Calculated properties

Calculations on cubic perovskite CaVO3 with SCAN (remark: doubtful) yield a net spin moment of 0.2 Bohr magnetons per atom.

Calculations on CaMnPH (P63mc) (fixed CaZnPH cell) with HSE yield a net spin moment of 1.2 Bohr magnetons per atom.

With HSE12, we obtain for YFeCd5 (P4/mmm) (under biaxial strain of -1.6% in the (110) plane) (remark: not the ground state) a net spin moment of 0.0 Bohr magnetons per atom.

With SOGGA11, we obtain for Mo2RuNiSi2 (F-43m) a net spin moment of 0.0 Bohr magnetons per atom.

With LAK, we obtain for Ca3NiMnO6 (R-3c) (remark: not the ground state) a net spin moment of 0.5 Bohr magnetons per atom.

Calculations on chromium sulfide chloride (Pmmn) (under biaxial strain of -1% in the (001) plane) with LDA yield a net spin moment of 1.0 Bohr magnetons per atom.

With optB88-vdW, we obtain for copper thiochromite (I41/amd) (under biaxial strain of -1% in the (001) plane) a net spin moment of 0.7 Bohr magnetons per atom. In the lab, unstrained CuCr2S4 (Fd-3m) shows a saturation moment per atom of 0.6571 μB (polycrystal, 4.2 K, pendulum magnetometer).

Calculations on CuCo2Ni (I-4m2) with rMS-RPBEl yield a net spin moment of 1.1 Bohr magnetons per atom.

With GGA-PBEsol, we obtain for FeCoNi4 (C2/m) a net spin moment of 1.1 Bohr magnetons per atom.

With r²SCAN, we obtain for LiZrCoSi (P42/mmc) a net spin moment of 0.2 Bohr magnetons per atom.

With GGA-PBEsol, we obtain for TaMoIr2Co4 (Cmmm) a net spin moment of 0.1 Bohr magnetons per atom.

Calculations on Cu3BiO4 (P63/mmc) with r²SCAN+D3(BJ) (remark: doubtful) yield a net spin moment of 0.2 Bohr magnetons per atom.

Calculations on BaSrCaRuO6 (F-43m) with r²SCAN+rVV10 (remark: not the ground state) yield a net spin moment of 0.2 Bohr magnetons per atom.

With MGGAC, we obtain for Ni2CoPb (F-43m) (fixed Ni2CoSn cell) a net spin moment of 0.5 Bohr magnetons per atom.

Calculations on ilmenite NiTiO3 (R-3) (at 12 GPa) with rSCAN yield a net spin moment of 0.4 Bohr magnetons per atom. As measured, NiTiO3 (R-3) at ambient pressure has a saturation moment per atom of 0.446 μB (in a saturating field, 1.5 K, pulsed-field magnetisation).

Calculations on Sr2CoPd3Ga4 (P-4m2) with GGA-PBEsol (remark: doubtful: it relaxed to a cell whose proportions differ from the given one's by over 8%) yield a net spin moment of 0.0 Bohr magnetons per atom.

With PBEsol+SOC, we obtain for MgLa2FeO6 (C2/m) (under 4 GPa) a net spin moment of 0.2 Bohr magnetons per atom.

Calculations on RbCuAlF6 (P312) with MS-B86bl yield a net spin moment of 0.1 Bohr magnetons per atom.

Calculations on GdAg2In (P4/mmm) (P4/mmm atomic arrangement with 67% mixed pairs) with r²SCAN yield a net spin moment of 1.9 Bohr magnetons per atom.

Calculations on Sr3RuO6 (C2/m) (-0.5% uniaxial deformation along [100]) with GGA-PBEsol yield a net spin moment of 0.2 Bohr magnetons per atom.

Calculations on L10 NiFe (P4/mmm) with r²SCAN (remark: not the ground state) yield a net spin moment of 0.1 Bohr magnetons per atom. In experiments on Fe0.5Ni0.5 (alloy, Fm-3m), the saturation moment per atom is 1.65 μB (magnetisation).

With GGA-PBEsol, we obtain for CoPt5Zn4 (P4/mmm) (under biaxial strain of +1% in the (001) plane) a net spin moment of 0.2 Bohr magnetons per atom.

Calculations on CoNiSi2 (P21/m) with optB88-vdW yield a net spin moment of 0.1 Bohr magnetons per atom.

With r²SCAN, we obtain for Ti2Hf2O7 (C2/m) (on the lattice of Lu2Hf2O7) a net spin moment of 0.2 Bohr magnetons per atom.